Compound  Space group  System  Theory  Remark  Result  expt.
rocksalt BaS  -  (110) surface plane, 6.7 Å film  hybrid DFT (HSE06)  -  IP 3.99 eV  BaS (cubic, Fm-3m): ionisation energy 4.9 eV (298 K, photoelectric threshold)
ordered Mg0.5Zn0.5O  #12  (010) surface plane, 4.5 Å film  HSEsol  -  IP 5.26 eV  -
ordered Sn0.5Si0.5O2  #7  neutral O vacancy defect (site 2 of 4), 24-atom cell, from the pure elements  DFT (r2SCAN)  -  energy of formation 5.24 eV  -
Be3ZnO4  #38  F at the O position (next to 4 Be), 1 in 16  DFT-PBE  -  ΔE_sub 1.74 eV  -
ZrSnSe4  #82  -  hybrid DFT (HSE06)  -  calculated band gap Eg 1.64 eV  -
TaB2  #65  -  DFT-PBE  -  atomic volume 9.2 A^3/atom  TaB2 (P6/mmm): volume 8.93 Å³/atom (diffraction)
ordered GaAs0.25P0.75  #215  neutral Ga vacancy defect, 32-atom cell, from the pure elements  MACE-MPA-0 (machine-learned potential)  -  energy of formation 2.62 eV  -
GeSb2SeTe3  -  neutral Te on the Se site in a sheet, 28-atom cell, from the pure elements  DFT-PBEsol  doubtful: it includes the strain energy of another functional's geometry  energy of formation 0.27 eV  -
YInO3  #155  neutral In vacancy defect, 30-atom cell, from the pure elements  WC  doubtful: it includes the strain energy of another functional's geometry  energy of formation 8.58 eV  -
AgCuSn  #139  -  PET-MAD-S 1.6 (machine-learned potential)  -  bulk elastic modulus 78 GPa  -
RuIr  #187  (11-20) surface plane, 6.8 Å film  DFT-PBE  -  E_vac − EF 4.62 eV  -
HfSiC2  #156  In at the Si position (site 3 of 3), 1 in 9  DFT-PBE  doubtful: it includes the strain energy of another functional's geometry  ΔE_sub 2.34 eV  -
ordered In0.25Al0.75As  #139  Cd at the Al position (site 2 of 2), 1 in 12  DFT-PBEsol  -  DOS near EF (about ±0.4 eV) 0.422 states/eV per atom  -
Ga8Te3Se3S2  Pm  -  DFT (LDA)  -  conduction-band effective mass 0.12 m0  -
HfPd2  #139  Au at the Pd position, 1 in 18  DFT (r2SCAN)  -  lattice parameter a 3.410 Å; cell parameter along the c axis 8.699 Å; avg. dopant–NN distance (10 neighbors) 2.852 Å; ΔV_atom/V_atom 0.502 %  -
graphite (C)  P63/mmc  neutral C vacancy (site 2 of 2), 48-atom cell, from the pure elements  vdW-DF-C09  doubtful: it includes the strain energy of another functional's geometry  energy of formation 8.05 eV  -